{"compound": "KScTe₂", "space_group": "R3̄m", "method": "LAK", "bulk elastic modulus [GPa]": 33}
{"compound": "Mo₂NbCN₂", "space_group": "P3m1", "system": "same cell size and shape as Ta₂NbCN₂", "method": "PBEsol", "e-ph resistivity at 300 K (I ∥ ab) [μΩ·cm]": 28.89, "300 K lattice-scattering resistivity along c [μΩ·cm]": 51.35, "λ_e-ph": 0.506, "average distance an electron travels between collisions at 300 K [nm]": 5.238}
{"compound": "rock salt RbBr", "space_group": "Fm3̄m", "lab value": "longitudinal speed of sound = 2.587 km/s (NaCl structure, polycrystal, derived from elastic constants and density, VRH average), transverse speed of sound = 1.4 km/s (at 298 K), Debye temperature = 131 K (calorimetric, limit T to 0 K)", "method": "PBEsol", "speed of sound (longitudinal, polycrystalline) [km/s]": 2.601, "polycrystalline transverse sound velocity [km/s]": 1.423, "θ_D from the mean sound velocity [K]": 138.1}
{"compound": "Al₂BP₃", "space_group": "I4̄m2", "system": "-1% [100] uniaxial strain", "method": "PBEsol", "lattice parameter c [Å]": 16.06, "density [g/cm3]": 2.547, "⟨d_NN⟩ [Å]": 2.194, "shortest center-to-vertex distance in the B coordination polyhedron [Å]": 2.075, "distance from boron to the furthest atom in its first coordination sphere [Å]": 2.089, "average transverse strain [%]": 0.203}
{"compound": "Ti₂AlC MAX phase", "space_group": "P6₃/mmc", "method": "PBE", "density of electronic states g(E) within roughly 0.2 eV on either side of the Fermi level [states/eV per atom]": 0.353}
{"compound": "Pt2Si3", "space_group": "P-3m1", "method": "PET-OMAD-S (machine-learned potential)", "cell volume per atom [Å^3/atom]": 15.8}
{"compound": "CsCl-type RhAl", "method": "rev-vdW-DF2", "density of electronic states g(E) within roughly 0.2 eV on either side of the Fermi level [states/eV per atom]": 0.265, "Fermi velocity averaged over the Fermi surface [10⁵ m/s]": 5.464}
{"compound": "HfSTe", "space_group": "F4̄3m", "method": "PET-OMAD-S (machine-learned potential)", "bulk elastic modulus [GPa]": 37}
{"compound": "AlBAs₂", "space_group": "P4̄m2", "system": "+1% [100] uniaxial strain", "method": "PBEsol", "bulk elastic modulus [GPa]": 94}
{"compound": "Mg₅Al₃", "space_group": "Amm2", "method": "PBE", "cell volume per atom [Å^3/atom]": 20.1}
{"compound": "zinc blende CdTe", "system": "+0.5% equibiaxial strain in (001)", "lab value": "unstrained CdTe (F-43m): thermal conductivity = 7.5 W/(m K) (300 K), thermal conductivity = 0.06 W/(cm K) (298 K, approximate value)", "method": "PET-OMat-S (machine-learned potential)", "mean phonon thermal conductivity κ_ph at a temperature of 300 K [W/m-K]": 5.870, "κ_lat ⊥ c at 300 K [W/m-K]": 5.886, "c-axis lattice thermal conductivity at 300 K [W/m-K]": 5.836, "average lattice thermal conductivity of the isotopically pure crystal at 300 K [W/m-K]": 5.973}
{"compound": "CsCl-type MgRh", "space_group": "Pm3̄m", "method": "PBEsol", "electrical resistivity at 300 K [μΩ·cm]": 5.1}
{"compound": "α-quartz SiO₂", "system": "+2.4% [0001] uniaxial strain", "lab value": "unstrained SiO2 (P3221): volume = 12.55 Å³/atom (diffraction)", "method": "non-SCC DFTB (tight binding)", "cell volume per atom [Å^3/atom]": 12.6}
{"compound": "FeAs₂", "space_group": "Pnnm", "system": "at 5 GPa", "method": "HSE06", "calculated direct gap E_g,dir [eV]": 1.640}
{"compound": "TaTiRh₆", "space_group": "Fm3̄m", "method": "PBEsol", "cell volume per atom [Å^3/atom]": 14.0}
{"compound": "MgZnO₂", "space_group": "R3m", "system": "+1.5% equibiaxial strain in (0001)", "method": "PBEsol", "a-axis lattice constant [Å]": 3.279, "lattice parameter c [Å]": 15.52, "density [g/cm3]": 4.195, "⟨d_NN⟩ [Å]": 1.977, "shortest center-to-vertex distance in the Zn coordination polyhedron [Å]": 1.973, "distance from zinc to the furthest atom in its first coordination sphere [Å]": 1.997}
{"compound": "SnHfO₄", "space_group": "Cmmm", "method": "PBE", "electron effective mass [m₀]": 0.34}
{"compound": "WRe", "space_group": "Pm3̄m", "method": "PBE", "remark": "doubtful", "Fermi velocity averaged over the Fermi surface [10⁵ m/s]": 6.025}
{"compound": "AlB2-type MgB₂", "system": "at 5 GPa", "lab value": "MgB2 (P6/mmm) at ambient pressure: resistivity = 14.4 μΩ cm (polycrystal, 300 K, fully dense, minor MgO, four-probe)", "method": "PBEsol", "electrical resistivity at 300 K [μΩ·cm]": 5.2}
{"compound": "Ta₃MoC₂", "space_group": "P3m1", "method": "r2SCAN", "remark": "without LO-TO splitting", "highest optical phonon frequency at Γ [cm^-1]": 658}
{"compound": "L12 TaIr₃", "space_group": "Pm3̄m", "lab value": "volume = 14.67 Å³/atom (diffraction)", "method": "PBEsol", "cell volume per atom [Å^3/atom]": 14.6}
{"compound": "Ni₂Ga₃", "space_group": "P3̄m1", "system": "+2% equibiaxial strain in (0001)", "lab value": "unstrained Ni2Ga3 (P-3m1): volume = 13.89 Å³/atom (diffraction)", "method": "r2SCAN", "cell volume per atom [Å^3/atom]": 14.0}
{"compound": "K₃AuO", "space_group": "Pm3̄m", "method": "HSE06", "calculated direct gap E_g,dir [eV]": 1.337}
{"compound": "RhPtIr₂", "space_group": "P4/mmm", "method": "PET-OMat-S (machine-learned potential)", "remark": "without LO-TO splitting", "highest optical phonon frequency at Γ [cm^-1]": 189}